Within GGA-PBEsol, a nanosheet of Te$_2$As$_2$S (remark: doubtful: the k-points may have missed a band edge, or a crossing of bands) is found to have an IP of 5.34 eV.
A neutral Yb interstitial in CsYbCoS3 [Cmcm] (36-atom cell) was studied in LDA+SOC (remark: 4f moments left out), where its electronic DOS in a window of about ±0.4 eV centered on the Fermi energy equals 0.694 states/eV per atom, its net spin magnetic moment per cell equals 10.17 μB, its maximum atom-resolved spin moment equals 1.957 μB and its magnitude of the largest atomic orbital magnetic moment equals 0.184 μB.
A neutral Sn vacancy (next to 4 Se and 2 Te) in PbSnSeTe [Pmm2, No. 25] (32 atoms per supercell, pure elements as reference) was studied in GGA-PBEsol, where its formation enthalpy equals 1.21 eV.
TiRuRhZn [P4mm, No. 99] was studied in PET-MAD-S 1.6 (machine-learned potential), where its G$_{Hill}$ equals 83.11 GPa, its modulus of elasticity (Hill average) equals 217.3 GPa, its second-order elastic constant C$_{11}$ equals 305.9 GPa, its second-order elastic constant C$_{12}$ equals 148.7 GPa, its second-order elastic constant C$_{13}$ equals 120.2 GPa and its second-order elastic constant C$_{33}$ equals 303.1 GPa.
Within PBEsol+SOC, a neutral B vacancy in SrZnB2O5 [C2] (27-atom cell) is found to have a net spin magnetic moment per cell of 1 μB, a maximum atom-resolved spin moment of 0.440 μB and a magnitude of the largest atomic orbital magnetic moment of 0.001 μB.
Pd incorporated on the Au sublattice in Y$_2$Au [Pnma, No. 62] (1 of 8 replaced) was studied in SevenNet-l3i5 (machine-learned potential), where its substitutional energy equals 0.06 eV.
A thin film exposing the (100) face of Sc$_2$Se (~7 Å thick) was studied in HSEsol (remark: doubtful: this k-mesh is coarse for a metal), where its E$_{vac}$ − E$_F$ equals 3.51 eV.
Hf incorporated on the Ta sublattice (site 3 of 4) in Ta$_4$NbN$_5$ [Cm, No. 8] (1 of 12 replaced) was studied in PET-OMAD-S (machine-learned potential), where its substitutional energy equals -0.56 eV.
Na incorporated on the Cr sublattice in cubic Laves phase TaCr$_2$ (1 of 16 replaced) was studied in MACE-MPA-0 (machine-learned potential), where its substitutional energy equals 4.66 eV.
Within r2SCAN+D3(BJ), the (001) surface of α-AgVO3 [C2/c] (10.6 Å film) (remark: doubtful: it includes the strain energy of another functional's geometry) is found to have a γ$_{surf}$ of 0.62 J/m^2.
Within MACE-MPA-0 (machine-learned potential), the (11$\bar{2}$0) facet of Ni$_3$AuSn$_6$ [R$\bar{3}$m, No. 166] (4.3 Å thick film) is found to have a γ$_{surf}$ of 0.65 J/m^2.
MgZnTe$_2$ [Pm, No. 6] was studied in mBJ, where its calculated band gap equals 2.62 eV.
The (1 0 0) facet of BaIn$_2$Te$_4$ [P4/nbm, No. 125] (12.7 Å thick film) was studied in HSE12, where its calculated minimum direct band gap equals 2.281 eV.
Within optB88-vdW, the (100) surface of Au4InSnSb2 [I4/mmm] (11.3 Å film) is found to have a calculated band gap of 0.00 eV.
Within r2SCAN meta-GGA, Ba$_2$Sr$_2$Ga$_{12}$AlIn$_3$ [I4mm, No. 107] (remark: doubtful) is found to have an electronic DOS in a window of about ±0.4 eV centered on the Fermi energy of 0.298 states/eV per atom.
Within r2SCAN meta-GGA, the (0 1 0) facet of ZnTe (zinc telluride) [Pmmn, No. 59] (6.6 Å thick film) is found to have an EA of 3.63 eV. Measurements on ZnTe (F-43m) find an electron affinity of 3.5 eV (300 K).
Ca2IrRhZn4 [Amm2] was studied in PET-OMat-S (machine-learned potential), where its θ$_D$ from the mean sound velocity equals 230.1 K.
gamma-GaSe [R3m] was studied in r2SCANh, where its calculated maximum gap around the Fermi energy equals 1.978 eV and its calculated ε(lowest unoccupied) − ε(highest occupied) equals 1.978 eV. In experiments on GaSe (R3m), the band gap is 2.1 eV (Photoluminescence).
Within GGA-PBEsol, La incorporated on the Ca sublattice (next to 1 Ca, 12 Pt and 3 Sr) in SrCa$_3$Pt$_8$ [Cm, No. 8] (1 of 9 replaced) is found to have a substitutional energy of -0.51 eV.
Within r2SCAN meta-GGA, a neutral Co vacancy in Fe$_3$Co$_2$Ni$_7$ [Amm2, No. 38] (24 atoms per supercell, pure elements as reference) is found to have a formation enthalpy of 1.82 eV.
The (1 0 1) facet of Ta$_4$IrCo [P4/mcc, No. 124] (5.9 Å thick film) was studied in HSE06 hybrid DFT, where its electronic DOS in a window of about ±0.2 eV centered on the Fermi energy equals 0.726 states/eV per atom.
Within MS2, the (1 1 0) facet of CsZnI$_3$ [C2/m, No. 12] (8.2 Å thick film) is found to have an EA of 2.30 eV.
Within GGA-PBEsol, Zn$_2$Si$_2$PSbAs$_2$ [C2, No. 5] is found to have a CBM effective mass of 0.15 m0.
A neutral Sc vacancy (site 2 of 6) in YSc6GaN8 [Pmm2] (32-atom cell) was studied in GGA-PBEsol, where its calculated maximum gap around the Fermi energy equals 0.286 eV and its calculated ε(lowest unoccupied) − ε(highest occupied) equals 0.000 eV.